The (001) surface of MoAl12 (Im-3) (11.3 Å film) was studied in DFT (PBEsol), where its density of electronic states g(E) within roughly 0.2 eV on either side of the Fermi level equals 0.452 states/eV per atom.
Ta_i⁰ in TaLi3O4 (Pmn21, no. 31) (32-atom simulation cell) was studied in HSE06@PBE, where its calculated largest energy gap near the Fermi level equals 3.781 eV, its calculated HOMO-LUMO energy gap ΔEHL equals 1.040 eV, its net spin magnetisation per cell equals 1 μ_B and its max. atomic spin moment ms equals 0.365 μ_B. In experiments on undoped TaLi3O4 (alloy, Fm-3m), the band gap is 4.65 eV.
Within DFT (PBEsol), the (110) surface of Ta2CuAl (Pmmm) (4.6 Å film) is found to have a calculated band gap Eg of 0.00 eV.
Within MACE-MPA-0 (machine-learned potential), the (10-10) surface of CdZn2Mg3Te6 (P31m, no. 157) (6.7 Å thick film) is found to have a surface energy γ of 0.23 J/m².